DFT results

When LiNb$_{2}$O$_{4}$H (R$\bar{3}$m, rhombohedral) is calculated with r2SCAN, the volume per atom is 9.4 Å3/atom.

When Cs$_{2}$Sn$_{2}$Te$_{3}$ (I2$_{1}$3, cubic) is calculated with r2SCAN+rVV10, the volume per atom is 53.8 Å3/atom.

We ran r2SCAN on InGa2AlO6 (C2/c) and found that its volume per atom is 11.0 Å3/atom.

We ran r2SCAN on Na$_{3}$GaP$_{2}$ (Ibam, orthorhombic) and found that its volume per atom is 22.6 Å3/atom.

We ran r2SCAN+rVV10 on YGaSe$_{2}$ (R$\bar{3}$m, rhombohedral) and found that its volume per atom is 26.0 Å3/atom.

We ran r2SCAN+rVV10 on Cd$_{5}$(SH)S$_{4}$Cl (Pmn2$_{1}$, orthorhombic) and found that its volume per atom is 23.9 Å3/atom.

When Lu$_{2}$Be$_{17}$ (R$\bar{3}$m, rhombohedral) is calculated with r2SCAN, the volume per atom is 9.8 Å3/atom.

We ran r2SCAN on SrBe$_{4}$O$_{5}$ (C2, monoclinic) and found that its volume per atom is 9.6 Å3/atom.

When ScPo$_{2}$ (P$\bar{3}$m1, trigonal) is calculated with vdW-DF-cx, the volume per atom is 31.1 Å3/atom.

When Cs$_{2}$NaGdH$_{4}$F$_{2}$ (I4/mmm, tetragonal) is calculated with r2SCAN+rVV10, the volume per atom is 19.0 Å3/atom.

When Zr2Be2Cl (P63/mmc) is calculated with r2SCAN, the volume per atom is 15.8 Å3/atom.

We ran r2SCAN+rVV10 on CsTh2I5 (P1) and found that its volume per atom is 40.7 Å3/atom.

We ran r2SCAN on Cs4La7Th5Ge10Se14 (P3m1) and found that its volume per atom is 30.8 Å3/atom.

When Ti$_{2}$VCN$_{2}$ (I4/mmm, tetragonal) is calculated with r2SCAN, the volume per atom is 9.4 Å3/atom.

When BaV$_{4}$C$_{4}$ (P$\bar{4}$2m, tetragonal) is calculated with r2SCAN, the volume per atom is 14.3 Å3/atom.

We ran PBE0 on SrCdB$_{2}$O$_{5}$ (C2/c, monoclinic) and found that its volume per atom is 12.0 Å3/atom. Experimentally, it has a volume of 11.88 Å³/atom (296 K, diffraction).